Calculated properties

At the GGA-PBEsol level, Ni2Ir4GaAl in P4/mmm shows a theoretical density of 15.71 g/cm³, a ⟨d$_{NN}$⟩ of 2.562 Å, an a-axis length of 4.186 Å, a c of 5.930 Å and a mean Ni-site bond distance (CN = 8) of 2.565 Å.

At the r²SCAN level, Au$_{2}$Rh$_{4}$Sc$_{2}$B in I4/mmm, no. 139 shows an E$_{form}$ of -0.76 eV per atom.

According to r²SCAN, In$_{7}$P$_{2}$As$_{3}$Sb$_{2}$ in R3m, no. 160 (uniaxially strained by +0.5% along [0001]) has an E$_{strained}$ − E$_{unstrained}$ of 0.207 meV/atom and a uniaxial stress (tension positive) of 0.462 GPa.

At the GGA-PBEsol level, Pb2SeTe in Fd-3m shows a total energy with respect to the P4/mmm-ordered phase of -28.47 meV/atom.

At the vdW-DF-C09 level, NbRb$_{3}$O$_{4}$ in I$\bar{4}$2m, no. 121 (ε$_{biax}$ = +1.5% in the (100) plane) shows a CBM effective mass of 0.56 mₑ.

In the lab, C3H5N9 (P-1) at ambient pressure shows a volume of 9.92 Å³/atom (150 K, diffraction). At the r²SCAN+D3(BJ) level, C3H5N9 in P-1 (at 3 GPa) shows a volume per atom of 8.4 Å³/atom.

At the SCAN+rVV10 level, Lu$_{2}$TeS in R$\bar{3}$m, no. 166 shows an electronic density of states near the Fermi level (within about 0.2 eV) of 0.313 states/eV per atom and an average Fermi velocity of 3.833 10⁵ m/s.

At the MACE-MPA-0 (machine-learned potential) level, Pd$_{2}$Pt$_{5}$Cd in I4/mmm, no. 139 (shear strain of +3.6% between the [001] and [100] directions) shows a shear stress σ$_{s}$ of 2.984 GPa.

According to PBEsol+D3(BJ), GaHgBr$_{4}$ in P$\bar{1}$, no. 2 (ε$_{biax}$ = +4.5% in the (001) plane) has a calculated band gap E$_{g}$ of 2.40 eV.

According to r²SCAN+D3(BJ), C$_{2}$Cl$_{3}$N in P2$_{1}$/c, no. 14 (under an applied pressure of 1.5 GPa) has a CBM effective mass of 1.23 mₑ.

In the lab, C40H24S2 (P-1) shows a = 7.505, b = 8.63, c = 11.651 Å (single crystal, 200 K, single-crystal X-ray diffraction, on the paper's own axes). According to rVV10, C$_{40}$H$_{24}$S$_{2}$ in P$\bar{1}$, no. 2 (under an applied pressure of 3 GPa) has an a-axis length of 6.919 Å, a unit-cell edge length b of 8.222 Å, a c of 11.56 Å, a theoretical density of 1.620 g/cm³, a ⟨d$_{NN}$⟩ of 1.180 Å and a minimum first-shell distance around C of 1.083 Å.

According to SevenNet-l3i5 (machine-learned potential), Cd2GeO4 in Pbam has an E$_{form}$ of -1.30 eV per atom.

At the GGA-PBEsol level, FeAcLiH$_{6}$ in P3m1, no. 156 (uniaxially strained by -1.5% along [0001]) (remark: doubtful) shows a hole effective mass m$_{h}$* harmonically averaged over directions of 6.250 mₑ.

According to optB88-vdW, Hf$_{3}$YN$_{4}$ in P6$_{3}$/mmc, no. 194 has a volume per atom of 12.4 Å³/atom.

According to PBEsol+SOC, UTi2O6 in C2/m (remark: doubtful) has an electronic density of states near the Fermi level (within about 0.2 eV) of 0.780 states/eV per atom.

At the GGA-PBEsol level, an isolated sheet of MoTaS$_{2}$Se$_{2}$ shows an a-axis length of 3.295 Å, a unit-cell edge length b of 5.717 Å, a ⟨d$_{NN}$⟩ of 2.456 Å and a distance between the outermost atomic planes of 3.222 Å.

At the vdW-DF3-opt2 level, Ti$_{2}$WHfSi$_{4}$ in Pmm2, no. 25 (under an applied pressure of 9 GPa) shows a volume per atom of 14.7 Å³/atom.

According to HISS+SOC, In$_{2}$Cu$_{9}$Ge in P4/mmm, no. 123 (ε$_{biax}$ = +1% in the (110) plane) has a calculated band gap E$_{g}$ of 0.00 eV.

According to r²SCAN, In$_{3}$Cu$_{4}$Pd in P3m1, no. 156 has an electronic density of states near the Fermi level (within about 0.2 eV) of 0.363 states/eV per atom.

At the r²SCANh level, GaMg$_{3}$N$_{3}$ in P6$_{3}$/mmc, no. 194 shows a calculated lowest direct bandgap of 1.063 eV.

At the PET-MAD-S 1.6 (machine-learned potential) level, Zn$_{5}$CdSe$_{2}$Te$_{4}$ in P3m1, no. 156 (remark: without LO-TO splitting) shows an ω$_{max}$(Γ) of 226 cm^-1.

At the r²SCAN level, NbO$_{2}$ (niobium dioxide) in I4$_{1}$/amd, no. 141 (ε$_{biax}$ = -3% in the (001) plane) shows an electronic density of states near the Fermi level (within about 0.2 eV) of 0.196 states/eV per atom, an E$_{strained}$ − E$_{unstrained}$ of 55.48 meV/atom and an average of the two in-plane principal stresses (tension taken as positive) of -26.73 GPa.

According to mBEEF, Ag$_{3}$Nb in Fm$\bar{3}$m, no. 225 has an E$_{form}$ of 0.37 eV per atom.

At the r²SCAN level, AlAg$_{3}$B$_{8}$ in P6/mmm, no. 191 shows an E$_{form}$ of 0.33 eV per atom.